Computed values

According to BLYP+U, Cu substituting for Pd in PdTe2 (Pa-3) (1 in 8) has a calculated E$_{gap}$ (HOMO-LUMO) of 0.000 eV.

According to PBE+D3(BJ), Cs$_2$BrCl (#225) has a calculated band gap of 4.79 eV.

According to PBE+D3(BJ), a neutral Te-on-Bi antisite in a sheet of BiSbTe3 (20-atom cell, from the pure elements) (remark: doubtful: it includes the strain energy of another functional's geometry) has a formation enthalpy of 1.27 eV.

At the r2SCAN level, a neutral O-site vacancy ($\mathrm{V_{O}}$) (site 1 of 4) in GeSi$_3$O$_8$ (#5) (supercell size: 24 atoms) shows a mean radial displacement of the defect's first coordination shell (positive outward) of -0.294 Å and a largest displacement of a host atom of 0.770 Å.

At the PBEsol level, the (100) surface of WZrTe$_8$ (#89) (19.4 Å thick) shows a γ$_{surf}$ of 0.22 J m⁻².

According to MACE-MPA-0+D3(BJ) (machine-learned potential), a neutral Zn interstitial in Zn2SSe (P-4m2) (32-atom cell, from the pure elements) has a formation enthalpy of 2.11 eV.

According to WC, a neutral P-on-In antisite ($\mathrm{P_{In}}$) (next to 3 P and 1 Sb) in In$_2$PSb (#160) (28-atom supercell, referenced to the pure elements) (remark: doubtful: it includes the strain energy of another functional's geometry) has a formation enthalpy of 2.12 eV.

According to LDA, a slab model of the (11-20) surface of NiCrTe$_2$ (film thickness ~8 Å) has an electron work function of 4.74 eV.

According to PBEsol, Mg$_2$Rb$_2$Br$_3$I$_3$ (#187) has an enthalpy of formation of -1.57 eV per atom.

According to SevenNet-l3i5 (machine-learned potential), As substituting for S (site 1 of 3) in Cd2SSe (P1) (1 in 6) has an energy of substitution of 1.58 eV.

According to PBE+D3(BJ), a sheet of PbSn3O4 (Amm2) (2 layers) has a reciprocal of the direction-averaged inverse hole effective mass of 2.320 m₀.

At the PBE+D3(BJ) level, a neutral As-on-Ge antisite ($\mathrm{As_{Ge}}$) (site 1 of 2) in a sheet of GeAsSe (supercell size: 24 atoms) shows an electron affinity (EA) of 4.10 eV.

At the PBE level, the (0001) surface of omega-phase Ti (13.2 Å thick) shows an electronic DOS in a window of about ±0.2 eV centered on the Fermi energy of 1.345 states/eV per atom.

At the LDA level, a neutral Cu-on-W antisite ($\mathrm{Cu_{W}}$) in CuW (#123) ((001) biaxial strain ε = -3%, 32-atom cell, W-rich limit) (remark: doubtful: it includes the strain energy of another functional's geometry) shows a formation enthalpy of -0.38 eV.

At the PBE level, Ga$_3$Te$_4$ (#227) shows an enthalpy of formation of -0.19 eV per atom.

According to rigid-ion Morse (force field), geikielite (TiMgO$_3$) has a volume of 10.6 Å³/atom. In the lab, it shows a volume of 10.26 Å³/atom (diffraction).

According to PBE, the (0001) surface of rhombohedral Sb (R-3m) (7.4 Å film) (remark: doubtful) has an electron work function of 4.32 eV. As measured, Sb (R-3m) has a work function of 4.7 eV.

At the PBE level, the (001) surface of FeCo4 (C2/m) (5.3 Å film) shows an electron work function of 3.52 eV.

According to HSE06@PBE, the (010) surface of Pb$_3$Se$_2$Te (#11) (6.6 Å thick) has a calculated band gap of 0.95 eV.

According to PBEsol, S replacing N ($\mathrm{S_{N}}$) (next to 3 Zr) in Zr$_3$Si$_3$N$_8$ (#146) (6.25% S substitution) has an a-axis lattice constant of 9.378 Å, a c of 6.687 Å, an average distance from the impurity site to the 3 nearest atoms of 2.462 Å and a relative change in volume per atom of 4.001 %.

According to r2SCAN+rVV10, a neutral Ga-on-Se antisite ($\mathrm{Ga_{Se}}$) (site 1 of 2) in Ga$_4$TeSe$_2$S (#156) (supercell size: 32 atoms) (remark: doubtful: the moment doesn't fit the electron count, so bands are partly filled on this k-mesh) has a net spin magnetisation per cell of 0.778 μ_B and a maximum site-projected spin moment of 0.156 μ_B.

According to RPBE, Bi replacing Ge ($\mathrm{Bi_{Ge}}$) in pyrochlore In$_2$Ge$_2$O$_7$ (site fraction 1/8) (remark: doubtful: the moment doesn't fit the electron count, so bands are partly filled on this k-mesh) has a net spin magnetisation per cell of 0.889 μ_B and a maximum site-projected spin moment of 0.164 μ_B.

At the PBEsol level, HfZr3O8 (P-4m2) shows an a-axis lattice constant of 3.580 Å and a c of 10.34 Å.

According to r2SCAN, a neutral H interstitial defect in AuCrS2 (R-3m, rhombohedral) (32-atom supercell, referenced to the pure elements) (remark: doubtful: it includes the strain energy of another functional's geometry) has a formation enthalpy of 1.00 eV.

At the PBEsol level, AgCuI$_2$ (#115) shows a crystallographic density D$_x$ of 5.952 g/cm³, a nearest-neighbor distance averaged over all atoms of 2.637 Å, a mean nearest-neighbour (NN) distance of copper for a coordination number of 4 of 2.588 Å and a mean nearest-neighbour (NN) distance of silver for a coordination number of 4 of 2.781 Å.

According to r2SCAN, TaCu$_3$Se$_2$S$_2$ (#35) (remark: doubtful: it includes the strain energy of another functional's geometry) has an enthalpy of formation of -0.67 eV per atom.

According to PBE+D3(BJ), Mo$_2$Zr$_2$S$_7$Br (#156) (middle one of the dopant pairs) has an a-axis lattice constant of 6.709 Å, a c of 12.17 Å and a d$_{min}$(Br–Br) of 4.650 Å.

According to r2SCAN, a nanosheet of BiCaS$_2$F has an a-axis lattice constant of 3.934 Å and a height difference Δz between the highest and lowest atoms of 10.78 Å.

According to PBEsol, ilmenite-type NbNaO$_3$ (#148) has an a-axis lattice constant of 5.331 Å, a c of 15.61 Å, a crystallographic density D$_x$ of 4.252 g/cm³, a nearest-neighbor distance averaged over all atoms of 1.986 Å and a min. internuclear distance of 1.893 Å. In the lab, NbNaO3 (R-3) shows a = 5.343, c = 15.649 Å (time-of-flight powder neutron diffraction). In the lab, NbNaO3 (lueshite, Pbcm) shows a density of 4.44 g/cm³.

At the SevenNet-l3i5 (machine-learned potential) level, the (110) surface of TiTaGe2Si2 (F222) (6.3 Å film) shows a γ$_{surf}$ of 1.57 J m⁻².

At the r2SCAN level, the (001) surface of Si-II (4.6 Å thick) (remark: doubtful: it includes the strain energy of another functional's geometry) shows a γ$_{surf}$ of 0.91 J m⁻². When Si (Fd-3m) is measured, the surface energy is 1.23 J/m² ({111} implied).

According to LDA, a neutral Li vacancy in Na2LiF3 (P-3m1) (24-atom cell) has a net spin magnetisation per cell of 1 μ_B and a maximum site-projected spin moment of 0.109 μ_B.